Ag3InP2O8 (C2/m), under biaxial strain of +1.5% in the (001) plane
functional: r2SCAN meta-GGA
hole effective mass m_h* harmonically averaged over directions: 2.706 m₀
strain energy: 1.521 meV per atom
mean biaxial stress (tension positive): 1.317 GPa

PuMg2 (Fd-3m)
functional: LDA (VWN)
net spin moment: 2.02 Bohr magnetons per atom

CoNi5Te8 (F-43m)
functional: SevenNet-l3i5 (machine-learned potential)
remark: without LO-TO splitting
maximum zone-center phonon frequency (no LO-TO splitting): 220 cm-1

Mn7InN2 (P4/mmm)
functional: MACE-MPA-0 (machine-learned potential)
lowest optical-branch frequency at the BZ center (negative for an imaginary mode): 92.57 cm-1

PtN2O2 (R-3m), +2.4% uniaxial strain along [1-100]
functional: rev-vdW-DF2
atomic volume: 13.8 Å^3/atom

Au6CdAs (Pmm2)
functional: PET-OMat-S (machine-learned potential)
remark: without LO-TO splitting
maximum zone-center phonon frequency (no LO-TO splitting): 135 cm-1

Mn2IrO4 (P2/m)
functional: HSE06 hybrid DFT
largest local spin magnetic moment μ_spin: 4.449 μB

Pt2PbGe2 (P63/mmc)
functional: DFT (PBEsol)
remark: without LO-TO splitting
maximum zone-center phonon frequency (no LO-TO splitting): 197 cm-1

α-MoB2
functional: PET-OMat-S (machine-learned potential)
atomic volume: 8.8 Å^3/atom
experimental value: volume 8.14 Å³/atom (diffraction)

Ca2CdTe3 (Immm)
functional: PET-OMAD-S (machine-learned potential)
bulk modulus: 39 GPa

TiNiCo2 (P4/mmm), P = 5 GPa
functional: DFT-LDA
density of states N(E) averaged over approximately E_F ± 0.2 eV: 1.208 states/eV per atom
mean magnitude of the group velocity on the Fermi surface: 2.171 10⁵ m/s
spin polarization around the Fermi energy: -8.89 %
largest local spin magnetic moment μ_spin: 0.464 μB

NaH6PO6 (P212121), P = 7.5 GPa
functional: HSE06 hybrid DFT
calculated bandgap: 7.98 eV

Mg2N2S (C2/m)
functional: PET-OMat-S (machine-learned potential)
heat of formation: -0.62 eV/atom

FePd4Ni4 (C2/m), under biaxial strain of -2% in the (100) plane
functional: PBEsol+DMFT
largest local d moment surviving at long times in the paramagnet: 2.854 μB
largest instantaneous d-electron local moment: 2.990 μB

W2MoSiC4 (P3m1), P3m1 order with 20% unlike pairs
functional: r2SCAN meta-GGA
atomic volume: 12.1 Å^3/atom

Ni2CoSn (F-43m)
functional: r2SCAN meta-GGA
atomic volume: 12.9 Å^3/atom

PbLa2Nb2O9 (I4/mmm)
functional: vdW-DF-C09
remark: doubtful: it includes the strain energy of another functional's geometry
heat of formation: -3.12 eV/atom

Ti3CrCN (Amm2), uud state
functional: HSE06 hybrid DFT
remark: doubtful: it includes the strain energy of another functional's geometry
energy relative to the ferromagnetically initialized state: 31.20 meV per Cr atom

V3PdN (Pm-3m)
functional: MACE-MPA-0 (machine-learned potential)
heat of formation: -0.63 eV/atom

SrZrTeO6 (P312)
functional: HSE06 hybrid DFT
calculated bandgap: 4.64 eV

CS2 (P42/mnm), (001) in-plane biaxial strain of +2.25%, no out-of-plane cell relaxation
functional: HSE06+D3
average nearest-neighbor distance: 1.542 Å
distance from carbon to the closest atom in its first coordination shell: 1.542 Å
distance from carbon to the furthest atom in its first coordination sphere: 1.542 Å

CsFeF6 (R-3)
functional: WC
heat of formation: -2.14 eV/atom

Au3CuSn3 (R-3)
functional: HSE06 hybrid DFT
density of states N(E) averaged over approximately E_F ± 0.4 eV: 0.290 states/eV per atom

InMnGaCl6 (P312), opposite spins on successive (0001) layers
functional: r2SCAN meta-GGA
largest local spin magnetic moment μ_spin: 4.493 μB